{"compound": "Ba2V2O7", "space_group": "P-1", "method": "G0W0@r²SCAN (with r²SCAN's spin-orbit coupling added)", "calculated least direct gap by G0W0 with spin-orbit coupling [eV]": 6.09, "calculated excess of the least direct gap over the band gap by G0W0 with spin-orbit coupling [eV]": 0.03}
{"compound": "Th2IrAu", "space_group": "R-3m", "method": "Eliashberg theory (on r²SCAN's linear response, with PBEsol's spin-orbit correction)", "product of λ and the phonons' mean square energy in r2SCAN, with any correction for spin-orbit coupling [meV²]": 40, "logarithmic mean energy of the phonons that couple in r2SCAN, with any correction for spin-orbit coupling [meV]": 6.0}
{"compound": "FeTi2O2(PO4)2", "space_group": "P21/c", "method": "r²SCAN+U", "remark": "without scattering by spins", "lattice thermal conductivity along a at 300 K by the Boltzmann equation in r2SCAN+U [W/(m K)]": 3.71, "lattice thermal conductivity along b at 300 K by the Boltzmann equation in r2SCAN+U [W/(m K)]": 3.79, "lattice thermal conductivity along c at 300 K by the Boltzmann equation in r2SCAN+U [W/(m K)]": 2.94, "lattice thermal conductivity in its best direction at 300 K by the Boltzmann equation in r2SCAN+U [W/(m K)]": 4.38, "mean lattice thermal conductivity with one isotope of each element at 300 K by the Boltzmann equation in r2SCAN+U [W/(m K)]": 3.69}
{"compound": "HfMoN2", "space_group": "Pnma", "system": "(101) surface", "method": "r2SCAN", "surface energy [J/m²]": 2.02}
{"compound": "HfNb2Mo", "space_group": "Immm", "system": "(112) surface", "method": "r2SCAN", "surface energy [J/m²]": 2.23}
{"compound": "Hf2ZrO", "space_group": "Cc", "system": "(001) surface", "method": "RPBE", "adsorption energy of O by RPBE [eV]": -3.22}
{"compound": "cubic spinel ZnGa2O4", "method": "r²SCAN0", "static permittivity": 9.8, "experimental value": "static permittivity 10.5 (microwave Hakki-Coleman resonator)"}
{"compound": "Sb8Te9", "space_group": "R-3m", "method": "r²SCAN+rVV10", "net moment [μB per atom]": 0.00}
{"compound": "BaMg5Au2", "space_group": "Immm", "system": "(121) surface", "method": "r2SCAN", "work function [eV]": 3.31}
{"compound": "Hg5Te4S", "space_group": "P3m1", "method": "r²SCAN+rVV10", "shear modulus [GPa]": 11, "Young's modulus [GPa]": 30}
{"compound": "Mg2Ni3Zn", "space_group": "P63/mmc", "system": "(20-23) surface, no spin", "method": "r2SCAN", "surface energy [J/m²]": 1.63}
{"compound": "MgTeO4", "space_group": "P2/c", "method": "r²SCAN's bands fitted to HSE06's (with spin-orbit coupling)", "band gap of the bands used, in HSE06 with spin-orbit coupling [eV]": 3.65}